Task: estimate the SCAN result for Ni (ε_[001] = -0.8%, uniaxial).
Answer: density of states within about 0.2 eV of the Fermi level 1.179 states/eV per atom, mean Fermi velocity 3.643 10⁵ m/s, spin polarisation near the Fermi level -76.26 %, largest spin moment on one atom 0.761 μB, energy relative to the unstrained cell 0.438 meV/atom and uniaxial stress, positive in tension -1.144 GPa
In the lab, unstrained Ni (Fm-3m) shows an ordered moment of 0.6 μB (for Ni, reduced to saturation at 0 K).

Task: estimate the DFT-PBEsol result for monoclinic CdSbS2Br (space group C2/m, No. 12) (ε_[100] = +3%, uniaxial).
Answer: theoretical band gap 1.58 eV

Q: What does PET-OMAD-S (machine-learned potential) give for KCuH3 (space group I4/mcm) (-1.5% biaxial strain in the (001) plane) (remark: without LO-TO splitting)?
A: The top optical phonon is 1520 cm⁻¹.

Task: estimate the DFT-PBEsol result for orthorhombic InGaSb2 (space group C222, No. 21).
Answer: longest distance from Ga to its first shell of neighbours 3.167 Å